When NdNi2As2 (I4/mmm) is calculated with r2SCAN, the volume is 16.6 Å³ per atom. As measured, NdNi2As2 (P4/nmm) has a volume of 16.15 Å³/atom (diffraction).

We ran r2SCAN on TiCuH (P4/nmm) and found that its volume is 10.2 Å³ per atom.

We ran r2SCAN on La2NiIn (Cmcm) and found that its density is 6.89 g/cm³, its energy above competing phases is 32 meV/atom, its cohesive energy is 4.17 eV/atom and its states at Fermi level is 0.69 per eV per atom.

We ran r2SCAN on Ni13Sn3Te2 (I4/mmm) and found that its density is 9.58 g/cm³, its cohesive energy is 4.24 eV/atom and its states at Fermi level is 0.467 per eV per atom.

When PaIr2Si2 (I4/mmm) is calculated with r2SCAN, the density is 13.66 g/cm³, the energy above competing phases is 56 meV/atom, the cohesive energy is 7.02 eV/atom and the states at Fermi level is 0.52 per eV per atom.

We ran r2SCAN on RbBaPt4 (F-43m) and found that its formation energy is -0.56 eV per atom.

We ran r²SCAN+rVV10 on RbNdTe4 (P4/nbm) and found that its volume is 36.3 Å³ per atom. Experimentally, it has a volume of 36.10 Å³/atom (diffraction).

We ran r2SCAN on Li5O2(OH) (P21/m) and found that its volume is 8.1 Å³ per atom.

We ran r2SCAN on NaAlF4 (C2/m) and found that its calculated band gap is 7.39 eV.

When BaIrBe (P4/nmm) is calculated with r²SCAN+rVV10, the formation energy is -0.17 eV per atom.

We ran VASP (PBEsol with hybrid band edges) on GaP with 10% GaAs, doped with 10^19.9 cm⁻³ Be and 10^19.5 cm⁻³ Te, grown at 1000 °C with anion share 0.65 and found that its log10 of the holes per cm³ is 19.47, its log10 of the solubility per cm³ is 19.75 and its supersaturation is 0.0769 eV.

We ran r2SCAN on HfO2: polar orthorhombic HfO2 with 1 N, 1 Y and 1 H added, and 1 Hf and 1 O removed, in charge state −1, structure e94ee3 and found that its energy from the start is -0.90 eV.